rev-vdW-DF2 run on ZrWSnS6 (space group Cm, monoclinic) finished: heat of formation = -0.9 eV/atom
rVV10 run on C11H20N2O3 (space group P1, triclinic), at 2 GPa (remark: doubtful: the cell isn't fully relaxed) finished: atomic volume = 7 Å³/atom [measured: C11H20N2O3 (P1) at ambient pressure: volume 8.64 Å³/atom (298 K, diffraction)]
PBEsol run on CsRbPtH4 (space group I-4m2) finished: lowest optical-branch frequency at the BZ center (negative for an imaginary mode) = 41.52 1/cm
r2SCAN run on TiRu2MoN4 (space group P-3m1, trigonal), on the lattice of CrRu2MoN4 finished: density of states within about 0.2 eV of the Fermi energy = 0.739 states/eV per atom
PBEsol run on VPt (space group P4/mmm, tetragonal) finished: atomic volume = 14 Å³/atom [measured: volume 14.08 Å³/atom (diffraction)]
r2SCAN run on MoAu5 (space group P2/m, monoclinic) finished: density of states within about 0.4 eV of the Fermi energy = 0.484 states/eV per atom, largest local magnetic moment (spin contribution) = 2.282 Bohr magnetons
MS0 run on CdRhF6 (space group R-3, rhombohedral) finished: net magnetic moment μ = 0.1 μB/atom
LAK run on Ti3Cu (space group Pm-3m, cubic) finished: density of states within about 0.2 eV of the Fermi energy = 1.516 states/eV per atom, mean Fermi speed = 1.634 10⁵ m/s
r2SCAN run on UNi4Zn (space group F-43m) finished: atomic volume = 13 Å³/atom
HSE06 run on Mn3WO6 (space group R-3, rhombohedral) (remark: not the ground state) finished: calculated band gap = 2.5 eV
PBEsol run on Zn2In2As2SeS (space group Pm, monoclinic), +2.25% shear strain between [100] and [010] finished: reflectance at 589 nm = 33.83 %, refractive index at 589 nm = 3.677, extinction coefficient k at 589 nm = 0.595, refractive index at 193 nm = 1.589, extinction coefficient k at 193 nm = 2.198
PBEsol run on ZrMnPt2 (space group Pmmm), +1% biaxial strain in the (001) plane (remark: not the ground state) finished: longest Zr–neighbour distance in the first coordination sphere = 2.834 angstrom, out-of-plane strain ε_⊥ for the (001) orientation = -0.925 %
rVV10 run on PdTe2Br6 (space group P-1, triclinic) finished: atomic volume = 33 Å³/atom
PBEsol run on Ca2ScSbO6 (space group P4/mmm, tetragonal) finished: atomic volume = 13 Å³/atom
PBEsol run on PuRh3 (space group Pm-3m, cubic) (remark: doubtful) finished: heat of formation = -0.2 eV/atom [measured: formation enthalpy -198 kJ/mol (298 K, Knudsen effusion mass spectrometry)]
HSE06 run on Sc4CSeS2 (space group Cmme, orthorhombic) finished: density of states within about 0.4 eV of the Fermi energy = 0.298 states/eV per atom